First-principles data

| formula | space group | system | experiment | theory | remark | formation energy [eV/atom] |
|---|---|---|---|---|---|---|
| monoclinic AlPO4 | P21 | - | AlPO4 (berlinite, P3121): formation enthalpy = -1733.9 kJ/mol, or -2.9951 eV/atom (single crystal, 298 K) | DFT (PBEsol) | - | -2.73 |
| orthorhombic InGa2Al3N6 | Amm2 | - | - | PET-OMat-S (machine-learned potential) | - | -0.63 |
| monoclinic Sr2Ag2ZrSe4S | Cm | - | - | DFT (PBEsol) | - | -1.25 |
| triclinic KAuS2O8 | P-1 | - | - | DFT (LDA) | doubtful: it includes the strain energy of another functional's geometry | -1.51 |
| SnCd2ZnSe4 | P1 | - | - | DFT (r2SCAN) | - | -0.60 |
| cubic MoCr4Ga | F-43m | - | - | DFT (PBEsol) | - | 0.02 |
| tetragonal BeTl2GeTe4 | I-42m | I-42m-ordered, unlike-pair fraction 33% | - | DFT (r2SCAN) | - | -0.24 |
| CaSiBr6 | R-3 | - | - | DFT (PBEsol) | - | -1.24 |
| MgLu2SiSe6 | R-3 | - | - | r2SCAN+D3(BJ) | doubtful: it includes the strain energy of another functional's geometry | -1.32 |
| ordered Sn0.5Ge0.5As2Se4 | - | sheet | - | DFT (r2SCAN) | doubtful: it includes the strain energy of another functional's geometry | -0.12 |
| trigonal ordered Hf0.75Zr0.25Sb0.5As0.5 | P-3m1 | P-3m1-ordered, unlike-pair fraction 5% | - | DFT (r2SCAN) | - | -0.98 |
| rhombohedral Cd2Sn5S7 | R3m | - | - | MACE-MPA-0 (machine-learned potential) | - | -0.36 |
| hexagonal Ti3MoCo3Al | P-6m2 | - | - | DFT (PBEsol) | - | -0.06 |
| trigonal NiAgB2Br8 | P-3m1 | - | - | DFT (r2SCAN) | - | -0.42 |
| tetragonal HfCoIn5 | P4/mmm | - | - | r2SCAN+rVV10 | - | -0.09 |
| monoclinic Fe2Pd8Co | C2/m | - | - | MACE-MPA-0 (machine-learned potential) | - | -0.05 |
| rhombohedral Cu3Pd3C2 | R32 | - | - | PET-OMat-S (machine-learned potential) | - | 0.34 |
| rhombohedral Sc4AgNi2Mg | R-3m | - | - | BLYP | doubtful: it includes the strain energy of another functional's geometry | -0.31 |
| Mn2PtNi6 | C2/m | - | - | SevenNet-0 (machine-learned potential) | - | -0.12 |
| rhombohedral PtZn2Cu4 | R3m | - | - | hybrid DFT (HSE06) | doubtful: it includes the strain energy of another functional's geometry | -0.08 |
| Rh7In | Fm-3m | - | - | DFT (LDA) | doubtful: it includes the strain energy of another functional's geometry | -0.06 |
| tetragonal La2RhCd4Ge2 | I4/mmm | - | - | BEEF-vdW | doubtful: it includes the strain energy of another functional's geometry | -0.40 |
| tetragonal Ni4AuSn5 | P4/mmm | - | - | DFT (PBEsol) | - | -0.03 |
| rhombohedral Ag3AuSe2 | R32 | - | Ag3AuSe2 (I4132): formation enthalpy = -77.17 kJ/mol (powder, 298.15 K, EMF of solid-state galvanic cells) | DFT (PBEsol) | - | -0.02 |
| monoclinic WP4 | C2/c | - | - | SevenNet-0 (machine-learned potential) | - | -0.29 |
| rhombohedral B7P3As2Sb2 | R3m | - | - | DFT (PBEsol) | - | 0.03 |
| orthorhombic LaInOSe2 | Aem2 | - | - | DFT (r2SCAN) | - | -2.07 |
| trigonal Mg2Hf4CN | P-3m1 | - | - | DFT (PBEsol) | - | -0.74 |
| tetragonal ordered Hf1.5Ti1.5Ru2Ir | P4/mmm | - | - | r2SCAN-L | doubtful: it includes the strain energy of another functional's geometry | -0.80 |
| trigonal InGa3NAs3 | P3m1 | - | - | hybrid DFT (HSE06) | doubtful: it includes the strain energy of another functional's geometry | -0.11 |
| rhombohedral Be3HgZn3Te7 | R3m | - | - | hybrid DFT (HSE06) | - | -0.46 |
| trigonal Cs2TaBr6 | P-3m1 | - | - | MACE-MPA-0 (machine-learned potential) | - | -1.51 |